Calculated properties

formula & symmetry & method & mean atomic volume [Å³ per atom] & experimental value \\
\hline
KB$_3$O$_5$ & P2$_1$/c & LDA & 11.5 & - \\
LuIr2 & Fd-3m & HSE06 & 17.3 & volume 17.30 Å³/atom (diffraction) \\
Na$_2$In$_2$GeSe$_6$ & Cc & r2SCAN0 & 29.1 & volume 28.33 Å³/atom (293 K, diffraction) \\
K2CuIn3Se6 & C2/c & vdW-DF3-opt2 & 29.2 & volume 28.88 Å³/atom (293 K, diffraction) \\
CdI2-type TiCl2 & P-3m1 & revPBE & 29.9 & - \\
ZrO2 & P42/nmc & HSE06+D3 & 10.9 & volume 11.16 Å³/atom (diffraction) \\
A15 Nb$_3$Sn & - & r2SCAN0 & 18.4 & volume 18.64 Å³/atom (diffraction) \\
spinel Fe$_2$GeO$_4$ & - & r2SCAN+U & 10.7 & volume 10.63 Å³/atom (diffraction) \\
σ-Ta2Al & P42/mnm & optB86b-vdW & 16.9 & - \\
post-perovskite CaPtO$_3$ & - & LAK & 11.7 & volume 11.40 Å³/atom (diffraction) \\
rock-salt CaTe & Fm$\bar{3}$m & MS2 & 32.4 & volume 31.93 Å³/atom (diffraction) \\
Ga2SnGeS6 & Fdd2 & PBE & 25.4 & volume 23.79 Å³/atom (298 K, diffraction) \\
luberoite (Pt$_5$Se$_4$) & - & MS2 & 18.3 & volume 18.35 Å³/atom (diffraction) \\
KIn(TeO3)2 & Pnma & HSEsol & 15.7 & volume 16.01 Å³/atom (298 K, diffraction) \\
Cs2CdGe3Se8 & P212121 & SCAN & 32.5 & volume 31.10 Å³/atom (293 K, diffraction) \\
AgBiP$_2$Se$_6$ & R$\bar{3}$ & LAK & 28.1 & volume 25.30 Å³/atom (293 K, diffraction) \\
hexagonal Pd2Ge & P-62m & PBE+D3 & 14.8 & - \\
rhombohedral LaAlO3 & R-3c & r2SCAN0 & 10.7 & volume 11.05 Å³/atom (diffraction) \\
rock-salt UN & - & rVV10 & 14.9 & volume 14.62 Å³/atom (diffraction) \\
LaSbS2Br2 & P21/c & r2SCAN0 & 29.8 & volume 28.48 Å³/atom (diffraction) \\
Pd(IO3)2 & Pbca & revTPSS & 15.2 & volume 14.76 Å³/atom (293 K, diffraction) \\
cubic KNbO$_3$ & - & optB88-vdW & 12.9 & KNbO3 (P4mm): volume 12.98 Å³/atom (diffraction) \\
kesterite Cu$_2$ZnSnS$_4$ & - & LAK & 20.9 & volume 20.02 Å³/atom (293 K, diffraction) \\
RuIn$_3$ & P4$_2$/mnm & PBEsol & 22.0 & - \\